DFT-PBEsol run on MnNi3Ga2 (P-3m1) finished: volume per atom = 11.7 Å³ per atom
SOGGA run on Cu2AuAg6Sn3 (C2/m) finished: volume per atom = 17.0 Å³ per atom
DFT-PBEsol run on Rb2TaNbO6 (Amm2) finished: volume per atom = 13.2 Å³ per atom
MACE-MPA-0 (machine-learned potential) run on La2EuCaMg2 (I4/mmm) finished: volume per atom = 34.7 Å³ per atom
vdW-DF2 run on HfPdGe (F-43m) finished: volume per atom = 20.9 Å³ per atom
SOGGA run on BaMgAu2 (R-3m) finished: volume per atom = 25.7 Å³ per atom
rev-vdW-DF2 run on CaSn2Se2S (Amm2) finished: volume per atom = 26.9 Å³ per atom
DFT-r2SCAN run on K3NaO2 (P-4m2) finished: volume per atom = 19.8 Å³ per atom
rVV10 run on CH2N4 (P1) finished: volume per atom = 10.3 Å³ per atom
r2SCAN+D3(BJ) run on Bi2OSe2 (C2/m) finished: volume per atom = 25.3 Å³ per atom
SevenNet-0 (machine-learned potential) run on hexagonal-diamond Ge (P6_3/mmc) finished: volume per atom = 23.8 Å³ per atom [experiment: Ge (Fd-3m): volume 22.63 Å³/atom (298 K, diffraction)]
DFT (LDA) run on CdAl4P4Se (R3m) finished: volume per atom = 21.2 Å³ per atom
DFT-r2SCAN run on Mg5Cu (P-62m) finished: volume per atom = 19.7 Å³ per atom
DFT-HSE06 run on GaAl2B2As5 (R3m) finished: volume per atom = 19.0 Å³ per atom
PET-MAD-S 1.6 (machine-learned potential) run on RbK2LaCl6 (R3), uniaxially strained by +1.5% along [0001] finished: volume per atom = 36.3 Å³ per atom
HISS run on BaPdGe3 (I4mm), -2% uniaxial strain along [110] finished: volume per atom = 21.3 Å³ per atom